First-principles data

Calculations on CrPd4Au (Pmmm) with PBEsol+DMFT yield a largest lasting moment of a d shell in the paramagnet of 4.249 μB and a largest instantaneous moment of a d shell of 4.350 μB.

With DFT-r2SCAN, we obtain for MgZn3S3Te (Amm2) a mean electronic relative permittivity of 5.566 and a long-wavelength refractive index (mean over directions) of 2.359.

Calculations on SrPbCu2As2 (P-3m1) with DFT-HSE06 yield a volume of 22.1 Å³/atom.

With DFT-PBEsol, we obtain for TaSiCSn (R3m) a volume of 17.0 Å³/atom.

With HISS, we obtain for ordered Hg0.75Zn0.25S (Amm2) (external pressure of 2 GPa) a theoretical smallest direct gap of 1.397 eV.

With DFT (LDA), we obtain for HfZrCSe (P-6m2) a density of states within about 0.2 eV of the Fermi level of 0.174 states/eV per atom.

Calculations on MgTiCuZn (F-43m) (external pressure of 10 GPa) with DFT-HSE06 yield a density of states within about 0.2 eV of the Fermi level of 0.392 states/eV per atom and a mean Fermi velocity of 5.741 10⁵ m/s.

In the lab, FeAl (Pm-3m) at ambient pressure shows a volume of 12.32 Å³/atom (diffraction). With PET-OMat-S (machine-learned potential), we obtain for FeAl (Imma) (at 6 GPa) a volume of 11.9 Å³/atom.

With HSE03, we obtain for zinc zirconate (Pnma) a theoretical band gap of 4.60 eV.

With MACE-MPA-0 (machine-learned potential), we obtain for ZrNiCuAl (F-43m) (ε_biax = +1.5% in the (001) plane, all other strains zero) (remark: without LO-TO splitting) a highest zone-center phonon frequency of 254 cm-1.

Calculations on Y2NiN2 (I4/mmm) with DFT-PBEsol (remark: doubtful) yield a resistivity from phonons at 300 K (in the basal plane) of 50.98 μΩ cm, a resistivity from phonons at 300 K (along c) of 17.85 μΩ cm, an electron-phonon coupling constant λ of 0.130 and an electrons' mean free path at 300 K of 16.16 nm.

Calculations on ZrAgAl (P-6m2) with DFT-HSE06 yield a density of states within about 0.2 eV of the Fermi level of 0.454 states/eV per atom, a mean Fermi velocity of 4.921 10⁵ m/s, a shear modulus (Hill average) of 64.05 GPa, a Young's modulus (Hill average) of 161.9 GPa, an elastic constant C11 of 209.2 GPa and an elastic constant C12 of 67.42 GPa.